Mg9InSn2 (P4/mmm) by DFT-PBEsol -> theoretical band gap 0.00 eV
CuGa₃P₂Te₂ (P4̄m2, No. 115) by TASK -> theoretical band gap 0.89 eV
SnMoS₄ (Amm2, No. 38) by DFT (LDA) -> theoretical band gap 0.00 eV
SbN₂F₅ (Immm, No. 71) by PBEsol+D3 (remark: doubtful: it relaxed to a cell whose proportions differ from the given one's by over 8%) -> theoretical band gap 3.27 eV
gallium(III) nitride (R3m, No. 160), at 7.5 GPa by DFT-PBEsol -> theoretical band gap 2.00 eV; vs measured: GaN (hexagonal, P63mc) at ambient pressure: band gap 3.4 eV
In₄BAs₃Sb₂ (Cm, No. 8) by DFT-r2SCAN -> theoretical band gap 0.00 eV
ordered Sc₀.₂Al₀.₈N (I4̄m2, No. 119) by B3PW91 -> theoretical band gap 4.21 eV; vs measured: Sc0.2Al0.8N (alloy, P63mc): band gap 5.0 eV (film, absorption edge from spectroscopic ellipsometry)
AuSbAs (P3m1, No. 156) by r²SCAN+SOC -> theoretical band gap 0.00 eV